Within DFT-PBE, orthorhombic Ba3Mg2Zr3Sb10 (Amm2, no. 38) is found to have a volume of 28 Å³/atom.

Within DFT-PBE, orthorhombic Ba2HoVTe5 (Cmc21, no. 36) is found to have a lattice constant a of 4.597 Å, a lattice constant b of 19.96 Å and a lattice constant c of 14.15 Å.

Within MACE-MPA-0+D3(BJ) (machine-learned potential), ZnSn5O6 (Cm) is found to have a shear modulus (Hill average) of 16.70 GPa, a Young's modulus (Hill average) of 44.70 GPa and a Poisson's ratio (Hill average) of 0.338.

Within DFT (LDA), orthorhombic TaNbN2 (Pmm2, no. 25) (at 5 GPa) is found to have a calculated band gap of 0.0 eV.

Within DFT (r2SCAN), orthorhombic NbMo (Cmm2, no. 35) is found to have a volume of 17 Å³/atom.

Within PET-OMat-S (machine-learned potential), hexagonal ZrN (P63/mmc, no. 194) (+1% uniaxial deformation along [0001]) is found to have a volume of 12 Å³/atom. As measured, unstrained ZrN (Fm-3m) has a volume of 11.99 Å³/atom (diffraction).

Within DFT (LDA), orthorhombic Co2NiAl (Pmmm, no. 47) is found to have a net magnetic moment of 0.6 μB/atom.

rhombohedral GaScO3 (R-3c, no. 167) (constrained to the InScO3 lattice) was studied in DFT (r2SCAN) (remark: without LO-TO splitting), where its highest zone-center phonon frequency equals 615 cm-1.

Within DFT-PBE, monoclinic MnFe2 (C2/m, no. 12) (remark: doubtful: it includes the strain energy of another functional's geometry) is found to have a formation energy of 0.1 eV/atom.

Within DFT-PBE, Heusler MnRh2Ge is found to have a net magnetic moment of 1.2 μB/atom. Experiment gives MnRh2Ge (Fm-3m) a saturation moment per atom of 1.07 μB (L2_1).

In2Si2O7 (C2/m) (+2.25% biaxial strain in the (100) plane) was studied in HSE06@PBE, where its calculated smallest direct gap equals 4.168 eV.

tetragonal In2NSb (P-4m2, no. 115) was studied in DFT (LDA), where its mean Fermi velocity equals 5.258 10⁵ m/s.

Within rigid-ion Morse (force field), cubic Ca2TiSnO6 (Fm-3m, no. 225) (remark: without LO-TO splitting) is found to have a highest zone-center phonon frequency of 946 cm-1.

hexagonal NiCrP (P-62m, no. 189) was studied in DFT-PBEsol (remark: doubtful), where its net magnetic moment equals 0.3 μB/atom. Measurements on NiCrP (Pnma) find a net moment of 0.272 μB/atom (with 9.7% by weight of a second NiCrP phase, at 4.2 K, from an Arrott plot of magnetisation, on a polycrystal).

Within WC, rock-salt LaN (Fm-3m) (+4.5% shear strain between [110] and [001]) is found to have an energy relative to the unstrained cell of 8.082 meV/atom and a shear stress of 3.163 GPa.

Within revTPSS, Zr2InC MAX phase is found to have a density of states within about 0.2 eV of the Fermi level of 0.279 states/eV per atom.